With HSE06 hybrid DFT, we obtain for a 2D sheet of Fe2Ga2S5 (iron gallium sulfide) in P63/mmc, no. 194 (thickness 1 layer) (remark: not the ground state; doubtful: it includes the strain energy of another functional's geometry) an E_form of -0.78 eV/atom.
With r2SCAN meta-GGA, we obtain for the (110) facet of CuBi3O6 (copper bismuth oxide) in P2/m, no. 10 (6.3 Å slab) a surface energy σ of 0.34 J m⁻².
Calculations on the (100) facet of SrPdZnGe2 (strontium palladium zinc germanide) in I-4m2, no. 119 (8.5 Å slab) with MACE-MPA-0 (machine-learned potential) yield a surface energy σ of 0.83 J m⁻².
Calculations on the (010) facet of LaAs2 (lanthanum diarsenide) in P21/c, no. 14 (13.7 Å slab) with r2SCAN+SOC (remark: doubtful) yield a work function φ of 3.38 eV.
Calculations on stannite Cu2HgSnS4 with HSE06 hybrid DFT yield a theoretical widest DOS gap near the Fermi level E_F of 0.794 eV and a theoretical occupied-unoccupied gap of 0.794 eV. Experiment gives it a band gap of 0.9 eV (powder, diffuse reflectance).
Calculations on InAlBP3 in Pmn21, no. 31 with r2SCAN meta-GGA yield a theoretical bandgap energy of 0.79 eV.
Calculations on neutral interstitial lithium in TlMnSbI6 in P312, no. 149 (27-atom supercell, referenced to the pure elements) with SOGGA (remark: doubtful: it includes the strain energy of another functional's geometry) yield a defect formation energy of -0.78 eV.
With DFT (PBEsol), we obtain for the (100) facet of Nb2CN in Imm2, no. 44 (7.4 Å slab) a work function φ of 4.04 eV.